Calculated properties

When a (110) film of lead selenide (PbSe) (ca. 13 Å thick, outermost lead exchanged for tin) is calculated with r²SCAN+rVV10, the conduction band minimum below the vacuum level is 4.23 eV.

When the (100) facet of Ti-Cd compound TiCd (P4/nmm, #129) (d$_{slab}$ = 7.2 Å) is calculated with r²SCAN, the electronic DOS in a window of about ±0.2 eV centered on the Fermi energy is 1.186 states/eV per atom.

We ran GGA-PBEsol on Ga substituting for Si (site 4 of 4) in nickel iridium silicide (Ni$_3$IrSi$_4$) (Pm, #6) (substituted fraction x = 1/16) and found that its electronic DOS in a window of about ±0.4 eV centered on the Fermi energy is 0.287 states/eV per atom.

We ran GGA-PBE on cubic SrTiO3 (Pm-3m) and found that its average volume per atom is 12.2 A^3/atom. Measurements on it find a volume of 11.91 Å³/atom (diffraction).

We ran GGA-PBE on a neutral H interstitial in Co-Al compound CoAl$_2$ (P$\bar{3}$m1, #164) (27-site supercell) and found that its largest atomic shift in the host crystal is 0.038 angstrom.

When O substituting for N (site 1 of 3) in In$_2$Al$_2$N$_3$As (Pm, #6) (8.33% O substitution) is calculated with GGA-PBEsol, the theoretical gap between the highest occupied and lowest unoccupied levels is 0.000 eV.

When the (100) facet of orthorhombic PtSi (Pnma, #62) (d$_{slab}$ = 5.7 Å) is calculated with GGA-PBE, the WF is 5.07 eV. Measurements on PtSi (Pnma) find a work function of 5.4 eV (300 K).

We ran PET-OMat-S (machine-learned potential) on CsKAgSbCl$_6$ (F$\bar{4}$3m, #216) and found that its average volume per atom is 31.2 A^3/atom.

When Hg$_8$Se$_3$STe$_4$ (P3m1, #156) is calculated with Stillinger-Weber (force field), the bulk modulus is 47 GPa.

When the (11$\bar{2}$0) facet of rhombohedral LaAlO$_3$ (d$_{slab}$ = 5.4 Å) is calculated with GGA-PBE, the E$_{vac}$ − E$_{VBM}$ is 5.68 eV.

When tin germanide (SnGe$_3$) (P$\bar{4}$m2, #115) is calculated with GGA-PBE, the density ρ is 5.188 g/cc, the mean nearest-neighbor separation is 2.567 angstrom, the mean separation ⟨d⟩ between germanium and its 4 closest neighbors is 2.577 angstrom and the mean separation ⟨d⟩ between tin and its 4 closest neighbors is 2.658 angstrom.

We ran GGA-PBEsol on the (0001) surface of Ti3Pb (P63/mmc) (4.7 Å film) and found that its WF is 4.23 eV.

When a neutral N interstitial in rock-salt HfN (Fm-3m) (32-atom cell, Hf-rich) is calculated with GGA-PBEsol (remark: doubtful), the E$_{form}$ is 6.73 eV.

When a neutral vacancy on the N sublattice (next to 6 Hf) in hafnium zirconium nitride (Hf$_3$Zr$_2$N$_5$) (R$\bar{3}$m, #166) (30-site supercell) is calculated with DFT-LDA, the electronic DOS in a window of about ±0.4 eV centered on the Fermi energy is 0.318 states/eV per atom.

When a neutral vacancy on the Zr sublattice in ZrTiSe$_2$Te$_2$ (P2/m, #10) (24-atom supercell, -0.8% in-plane biaxial strain, (001)-oriented in the ordered crystal's frame, pure-element reservoirs) is calculated with revTPSS (remark: doubtful: it includes the strain energy of another functional's geometry), the E$_{form}$ is 4.63 eV.

We ran GGA-PBE on the (110) surface of LiPd2Sn (Fm-3m) (6.7 Å film) and found that its E$_{surf}$ is 0.88 J/m².